Simulation summary

SnMnNa2Se4 (space group I-4, #82) by HSE -> calculated energy gap 2.18 eV
Al2ZnMg2 (space group P2/m, #10) by HSEsol+SOC -> calculated energy gap 0.00 eV
InB7P6As2 (space group P3m1, #156) by r2SCAN+D3(BJ) -> calculated energy gap 0.00 eV
In3Rh4Ti (space group I4/mmm, #139) by LAK -> calculated energy gap 0.00 eV
Ga4InNaSe8 (space group P-42m, #111) by HSE -> calculated energy gap 1.58 eV
pyrochlore scandium disilicate (space group Fd-3m, #227) by B3LYP -> calculated energy gap 5.89 eV
Pb3SeTe2 (space group Cmmm), at 2 GPa by HSE -> calculated energy gap 0.00 eV
Ga2B2P3Sb (space group R3m, #160), (0001)-plane biaxial strain: +3% by HSE -> calculated energy gap 0.99 eV
Co5Cu (space group Cmmm, #65), (100)-plane biaxial strain: +1.5% by HSE -> calculated energy gap 0.00 eV
barium indium niobate (Ba2InNbO6) (space group Fm-3m, #225) by DD-r2SCANH -> calculated energy gap 5.88 eV
HgSrBaGe (space group F-43m, #216), at the lattice parameters of BaSrHgSn by BEEF-vdW (remark: doubtful: the gap is so narrow that the bands may be crossed or inverted) -> calculated energy gap 0.12 eV
WIrNi4 (space group F-43m), -0.5% biaxial strain in the (001) plane by optB88-vdW -> calculated energy gap 0.00 eV
IrCr5 (space group P4/mmm, #123), pressurized to 8 GPa by PBEsol+DMFT -> calculated energy gap 0.00 eV
BaMg2LaFe (space group P4/mmm) by TM -> calculated energy gap 0.00 eV
boron nitride (BN) (space group P-6m2, #187) by DD-r2SCANH -> calculated energy gap 6.66 eV; vs experimental value: optical gap = 6.04 eV (deep-UV cryogenic micro-photoluminescence of the exciton)
Mn4CuC2As (space group P-6m2) by HISS -> calculated energy gap 0.00 eV
CaAsP (space group Pna2_1, #33) by HSE -> calculated energy gap 1.79 eV
LaNiSn2 (space group Cmcm), +0.8% biaxial strain in the (001) plane by r²SCAN -> calculated energy gap 0.00 eV
ZnNi3O7 (space group R-3, #148), (0001)-plane biaxial strain: +2% by GGA-PBEsol -> calculated energy gap 0.67 eV
AgSi2Sb2As (space group Cc, #9) by HSE12s -> calculated energy gap 0.00 eV
AlIn5P5Sb (space group P3m1, #156) by r2SCANh -> calculated energy gap 0.22 eV
SnMg3Si2O8 (space group C2/m, #12), ε_biax = +2% in the (100) plane, all other strains zero by GGA-PBEsol -> calculated energy gap 2.34 eV
Mg2Ge3ZnO6 (space group Pm, #6), at the lattice parameters of Mg2Sn3ZnO6 by HSE -> calculated energy gap 2.17 eV
As4Te3S3 (space group Cm, #8), (001)-plane biaxial strain: +1.2% by r2SCAN+D3(BJ) -> calculated energy gap 0.73 eV
Co2Y4Mg3 (space group P2/m, #10), uniaxially strained by +1.5% along [100] by HSE -> calculated energy gap 0.00 eV
Sn3Si (space group Pmma) by GGA-PBEsol -> calculated energy gap 0.00 eV
Sb2Se2Te (space group R-3m, #166) by HSE06+D3 -> calculated energy gap 0.82 eV
Ir6Y2B (space group Fm-3m, #225), (001)-plane biaxial strain: +1% by HSE -> calculated energy gap 0.00 eV
C8H14O4 (space group P1, #1) by r2SCAN0 (remark: doubtful: the cell may not be fully relaxed) -> calculated energy gap 7.89 eV
Al2PtSc6 (space group P-62m, #189) by TASK -> calculated energy gap 0.00 eV
Sn2ZrBaO6 (space group P4mm, #99) by r2SCANh -> calculated energy gap 3.82 eV
Bi2BaSe6 (space group P-31m, #162) by LDA -> calculated energy gap 0.00 eV